Calculated properties

formula	space group	case	theory	result	experiment
TaLiF6	R-3, No. 148	-	HSE06@PBE	calculated band-gap energy 8.90 eV	-
Ti3CN	R3m	-	PET-OMat-S (machine-learned potential)	lowest ω_opt(Γ) (< 0 if imaginary) 154.1 cm^-1	-
AlIn2NAs2	I-4m2, No. 119	-	r²SCAN	ΔH_f -0.25 eV/atom	-
B32 AlLi	-	-	r²SCAN	electronic DOS in a window of about ±0.4 eV centered on the Fermi energy 0.144 states/eV per atom; orientationally averaged unscreened plasma frequency 2.515 eV; directionally averaged resistivity–mean free path product 42.05 10⁻¹⁶ Ω m²	-
Li2SiN2	I4/mmm, No. 139	-	GGA-PBE	calculated direct band gap 1.930 eV	-
hexagonal MoP	-	-	PET-OMAD-S (machine-learned potential)	stiffness matrix element C44 161.2 GPa; isotropic Poisson ratio (VRH) 0.281; v_L (polycrystal) 7.002 km/s; shear sound speed (polycrystalline) 3.864 km/s; Θ_D (elastic) 531.0 K	Debye temperature = 573 K (hexagonal WC-type, single crystal, calorimetric, specific heat)
AlNi	R-3m	-	LDA	calculated band-gap energy 0.00 eV	AlNi (CsCl structure, Pm-3m): band gap = 0 eV (metallic, no gap)
ZnTe	-	at 1 GPa	PBE0@PBE	calculated band-gap energy 3.02 eV	ZnTe (sphalerite, F-43m) at ambient pressure: band gap = 2.25 eV (at Γ)